DFT results

With r2SCAN, we obtain for V8Zn16Bi7YO48 (space group P1, #1) a bulk modulus B_0 of 86 GPa. Calculations on calcium silver niobium fluoride (Ca7AgNb8F48) (space group P-1, #2) with r2SCAN (remark: the magnetic order is undecided) yield a largest atomic magnetic moment of 0.46 Bohr magnetons, a magnetisation μ_0M of 0.07 T, an unsigned degree of spin polarisation at E_F of 100 % and an E(lowest non-FM order) − E(FM) of 1 meV per magnetic atom. Calculations on a (102) slab of silver magnesium gallium sulfide (AgMg2GaS4) (space group I-42m, #121) with r2SCAN yield an E_vac − E_VBM of 5.9 eV. With PBEsol, we obtain for Ti5Si3 (pentatitanium trisilicide) (space group P63/mcm, #193) a bulk modulus B_0 of 150 GPa. Measurements on it find a bulk modulus of 140 GPa (single crystal, Hill average of elastic constants measured by resonance). With r2SCAN, we obtain for cubic MoBaO3 a magnetization M of 0.0 μB per atom. Calculations on terbium silver telluride (TbAgTe2) (space group P-421m, #113) with r2SCAN yield a mass density of 7.23 g/cm^3 and a formation energy with respect to competing phases of 2 meV atom⁻¹. With r2SCAN+rVV10, with faces that a learned potential relaxed and DFT didn't, we obtain for AgGe2As3 (space group Cc, #9) an E_f (5 nm NP, from slabs relaxed by MLIP, not DFT) of 0.159 eV per atom. Calculations on mercury beryllium telluride (Hg2BeTe3) (space group Cmc21, #36) (anion: Te) with r2SCAN+rVV10 yield an energy change on hydrolysis to give H2Te of -1.72 eV per H₂O. Calculations on rubidium gold telluride (RbAuTe) (space group Pmma, #51) with r2SCAN yield a formation energy per atom of -0.8 eV per atom. With r2SCAN, we obtain for ZrFe4Al8 intermetallic (space group I4/mmm, #139) a bulk modulus B_0 of 129 GPa. Calculations on LaMgPd intermetallic (space group P-62m, #189) with r2SCAN yield a mass density of 6.21 g/cm^3, a formation energy with respect to competing phases of -9 meV atom⁻¹, a cohesive energy per atom of 3.91 eV per atom and a Fermi-level density of states of 0.72 per eV per atom. With r2SCAN, we obtain for a (11-1) slab of NiTeO4 (space group P21/c, #14) an E_vac − E_VBM of 7.2 eV. With r2SCAN, we obtain for CoPrSbH (space group P4/nmm, #129) (remark: 4f levels left out) a calculated bandgap of 0.0 eV. Calculations on ScNi3Ga2 (space group C2/m) (no spin) with r2SCAN yield a formation energy per atom of -0.5 eV per atom. With r2SCAN, we obtain for Ag3MgF6 (space group P21/c) a volume per atom of 13 Å^3/atom. Calculations on huntite-type yttrium gallium borate with r2SCAN yield an electronic contribution to the dielectric constant from r2SCAN of 3.33. Calculations on a (131) slab of Ga2BaB2O7 (space group Cmcm, #63) with r2SCAN yield a surface energy of 1.0 J m⁻². Calculations on NaSi (sodium silicide) (space group C2/c, #15) with GW (G₀W₀@r2SCAN) yield a calculated bandgap of 2.0 eV. With r2SCAN, we obtain for Sc3Ge7 (space group Cmmm) a formation energy per atom of -0.5 eV per atom. With r2SCAN, we obtain for Y4CN (space group R-3m) a bulk modulus B_0 of 72 GPa. With r2SCAN, we obtain for a (01-12) slab of strontium aluminum germanide (Sr2AlGe3) (space group P3m1, #156) a surface energy of 0.6 J m⁻². With r2SCAN, we obtain for Ag7CuGe4Se4S8 (space group P1) an electronic contribution to the dielectric constant from r2SCAN of 8.17. Calculations on LiMg3Zn intermetallic (space group R3m, #160) with r2SCAN yield a calculated bandgap of 0.0 eV. Calculations on magnesium arsenide (MgAs2) (space group I4122, #98) with r2SCAN yield a volume per atom of 24 Å^3/atom.